lithium rhodium arsenide (LiRh₂As) [Fm-3m, no. 225], at 3 GPa by PBEsol => electronic DOS in a window of about ±0.2 eV centered on the Fermi energy 0.533 states/eV per atom, mean carrier speed at the Fermi energy 2.969 10⁵ m/s
CsLuTi2O6 [Amm2], at 6 GPa by r2SCAN => a-axis length 7.639 angstrom, unit-cell edge length b 5.586 angstrom, c 5.667 angstrom, D_calc 6.861 g/cc, average nearest-neighbor distance 2.007 angstrom, minimum first-shell coordination distance d_min of Cs 2.793 angstrom
Sc₂Ge₂Te₅ [P-3m1, no. 164], -3% biaxial strain in the (0001) plane, other dimensions held by B3LYP => theoretical smallest direct gap 1.525 eV
molybdenum rhenium selenide (MoReSe₄), sheet by PBE => E_vac − EF 4.30 eV
MgCd2O3 [Cmc21] by PBEsol => cell volume per atom 13.9 Å³/atom
niobium ruthenium iridium oxide (Nb₂RuIrO₈) [Cmmm, no. 65], +1.5% uniaxial strain along [010] by SevenNet-0 (machine-learned potential) => strain-induced change in total energy 2.264 meV/atom, tension-positive uniaxial stress 4.104 GPa
tin sulfide (SnS₂), sheet, +1.5% biaxial strain in its plane by LDA => theoretical bandgap 1.51 eV
rubidium rhodium gold carbide (Rb₄RhAuC₄) [P-3m1, no. 164] by PBEsol => theoretical smallest direct gap 0.627 eV
LaNiGa [P21/c] by PBE => a-axis length 6.092 angstrom, unit-cell edge length b 6.369 angstrom, c 7.802 angstrom, β (conventional cell) 124.0 degrees
14H-SiC, +0.8% uniaxial strain along [1-100] by PET-OMat-S (machine-learned potential) => strain-induced change in total energy 0.921 meV/atom, tension-positive uniaxial stress 3.553 GPa
Ba₂ZnTeO₆ [Fm-3m, no. 225] by LDA => cell volume per atom 12.9 Å³/atom
PbFBr [P4/nmm] by WC (remark: doubtful: it relaxed to a cell whose proportions differ from the given one's by over 8%) => theoretical smallest direct gap 2.425 eV
lead tin ruthenium oxide (Pb₃SnRu₂O₉) [P4/mmm, no. 123] by vdW-DF2 (remark: doubtful: it includes the strain energy of another functional's geometry) => formation energy -1.16 eV atom⁻¹
ordered Cd₀.₅Zn₀.₅Te [R-3m, no. 166] by PBEsol => formation energy -0.20 eV atom⁻¹
CdFeO2 [P4/mmm], at 3 GPa by PBEsol => net magnetic moment μ 0.79 μB per atom
tantalum vanadium oxide (TaV₃O₈) [Amm2, no. 38], +1% uniaxial strain along [010] by LDA => net magnetic moment μ 0.33 μB per atom
SiGe7 [P-43m], -1% biaxial strain in the (001) plane by MS2 => cell volume per atom 22.2 Å³/atom
TiCrN2 [P4/mmm] by PBEsol => a-axis length 2.940 angstrom, c 4.133 angstrom, D_calc 5.943 g/cc, average nearest-neighbor distance 2.067 angstrom, minimum first-shell coordination distance d_min of N 2.067 angstrom, maximum distance from N to its first-shell neighbors 2.079 angstrom
hafnium tantalum chromium nitride (HfTaCrN₃) [Imm2, no. 44] by PBEsol => net magnetic moment μ 0.31 μB per atom
zinc chloride (ZnCl₂) [R-3m, no. 166] by LDA => cell volume per atom 19.8 Å³/atom [measured: ZnCl2 (P21/c): volume 25.33 Å³/atom (diffraction)]
intermetallic Au₅Ag₂ [R-3m, no. 166], -0.75% biaxial strain in the (0001) plane by EAM (force field) => strain-induced change in total energy 1.286 meV/atom, ⟨σ∥⟩ (tension positive) -1.653 GPa
La₃AgGeS₇ [P6₃, no. 173], +2% biaxial strain in the (0001) plane by PBE => electron band mass 1.22 m₀
copper oxide (CuO) [P4₂/mmc, no. 131], +3% biaxial strain in the (001) plane, other dimensions held by PBE => average nearest-neighbor distance 1.991 angstrom, minimum first-shell coordination distance d_min of O 1.991 angstrom, maximum distance from O to its first-shell neighbors 1.991 angstrom
molybdenum carbide (MoC) [P3m1, no. 156], +1.5% biaxial strain in the (0001) plane by LDA => ⟨σ∥⟩ (tension positive) 8.945 GPa
ordered In₀.₅Ga₀.₅AlO₃ [Cm, no. 8], -3% uniaxial strain along [100] by PBE => maximum distance from Ga to its first-shell neighbors 1.959 angstrom, mean lateral strain ε_lat 0.914 %
WSSe [P-3m1, no. 164], -2% biaxial strain in the (0001) plane by GFN1-xTB (tight binding) => electron band mass 0.79 m₀
tungsten chromium boride (WCrB₈) [C2/m, no. 12], +2.4% biaxial strain in the (001) plane by MACE-MPA-0 (machine-learned potential) => cell volume per atom 8.4 Å³/atom
lanthanum yttrium oxide (LaYO₃) [P3m1, no. 156], +3% biaxial strain in the (0001) plane by PET-MAD-S 1.6 (machine-learned potential) => strain-induced change in total energy 19.11 meV/atom, ⟨σ∥⟩ (tension positive) 6.639 GPa
MnCoPt3Ni3 [P-4m2] by PET-OMat-S (machine-learned potential) => cell volume per atom 13.1 Å³/atom
intermetallic SrSn₂ [P6/mmm, no. 191] by LDA => electronic DOS in a window of about ±0.2 eV centered on the Fermi energy 0.465 states/eV per atom, c11 46.28 GPa, c12 62.97 GPa, c13 26.28 GPa, c33 31.01 GPa, c44 17.06 GPa
ordered Sn₀.₂₅Si₀.₂₅Ge₀.₅ [I-42d, no. 122], -3% biaxial strain in the (001) plane by GFN1-xTB (tight binding) => cell volume per atom 24.5 Å³/atom
sodium lithium iron oxide (Na₃Li₂FeO₄) [Pmn2₁, no. 31] by r2SCAN => net magnetic moment μ 0.50 μB per atom